{"compound": "tetragonal BaPbTi2O6", "space_group": "#107", "method": "r2SCANh", "total (electronic + ionic) dielectric constant": 74}
{"compound": "tetragonal KAlTe2", "space_group": "#140", "method": "r2SCAN+rVV10", "shear modulus of elasticity [GPa]": 16, "Young's modulus [GPa]": 39}
{"compound": "Ba2FeScO6", "space_group": "P63mc", "method": "r2SCAN+U", "shear modulus of elasticity [GPa]": 65, "Young's modulus [GPa]": 163}
{"compound": "TaBe3", "space_group": "R-3m", "system": "spin-orbit: if heavy", "method": "the bands' velocities (r2SCAN, with PBEsol's spin-orbit correction)", "plasma frequency (r2SCAN, with any SOC correction) [eV]": 3.49}
{"compound": "tetragonal RuP4", "space_group": "#92", "method": "HSE06", "theoretical electronic band gap [eV]": 1.5, "lab value": "RuP4 (r, CdP4 type, P21/c): band gap = 0.38 eV (powder, 300 to 500 K, thermal gap, twice the resistivity activation energy, resistivity vs temperature)"}
{"compound": "Nb3V5O20", "space_group": "P1", "method": "r2SCAN+U", "high-frequency dielectric constant": 4.91, "min. optical phonon freq. [1/cm]": 53, "ω_max(Γ) with LO–TO splitting [1/cm]": 1032, "highest principal index of refraction": 2.35, "largest principal Born effective charge of V [e]": 9.50}
{"compound": "orthorhombic Al5RhTe3O18", "space_group": "#35", "method": "r2SCAN", "volume per atom [Å³/atom]": 10}
{"compound": "hexagonal GaSe", "space_group": "#187", "method": "HSE06+D3", "theoretical minimum direct energy gap [eV]": 1.74, "theoretical band-gap energy (incl. SOC) [eV]": 1.65, "theoretical density [g/cc]": 5.23, "E_compound − E_competing phases [meV/atom]": -85, "lab value": "smallest direct gap = 2.02 eV (2H epsilon layered hexagonal, 300 K, optical absorption), band gap = 2.03 eV (300 K, quoted from Bube 1960); GaSe (hexagonal, layered): density = 5.03 g/cm³"}